| Formula | Symmetry | System | Functional | Remark | Result | experimental value |
|---|---|---|---|---|---|---|
| La3BiSe2 | P-3m1 | (0001) plane strained biaxially by +0.5% | PBEsol | - | volume 29.9 Å³/atom | - |
| monoclinic CBr4 | C2/c | at 2 GPa | r2SCAN+rVV10 | - | electron effective mass 1.89 m_e | - |
| Cu2HgIn2S5 | Cm | - | MACE-MPA-0 (machine-learned potential) | - | lowest optical phonon at the zone centre (negative if imaginary) 31.10 cm⁻¹ | - |
| In5GaN3As3 | P3m1 | under an applied pressure of 20 GPa | rev-vdW-DF2 | - | density of states within about 0.4 eV of the Fermi level 0.263 states/eV per atom | - |
| Ba3HfMn2O9 | P3m1 | - | HSE06 | - | density 7.470 g/cm³; mean distance to the nearest neighbour 2.104 Å; lattice constant a 5.610 Å; lattice constant c 6.886 Å; mean distance from the Ba site to its 12 nearest neighbours 2.808 Å | - |
| beta-Ge3N4 | P63/m | - | PBEsol | doubtful | hole mass (harmonic mean over directions) 5.128 m_e | - |
| SrCu2SiTe4 | I222 | - | PBEsol | - | volume 27.6 Å³/atom | - |
| Y3Ir | Cmcm | in the unit cell of Y3Ni | N12 | - | computed band gap 0.00 eV | unstrained Y3Ir (Pnma): band gap = 0 eV (metallic, no gap) |